First-principles data

| formula | symmetry | functional | volume [Å³/atom] | lab value |
|---|---|---|---|---|
| Cu<sub>8</sub>BaP<sub>4</sub> | I4/m, No. 87 | r²SCAN | 15.2 | volume 15.49 Å³/atom (diffraction) |
| ordered InSb<sub>0.25</sub>P<sub>0.75</sub> | P-43m, No. 215 | r2SCAN+rVV10 | 27.6 | - |
| PdGeTe<sub>4</sub> | P2/m, No. 10 | rev-vdW-DF2 | 25.9 | - |
| Ca<sub>10</sub>Sb<sub>4</sub>O<sub>3</sub> | I4/mmm, No. 139 | r2SCAN+rVV10 | 23.2 | - |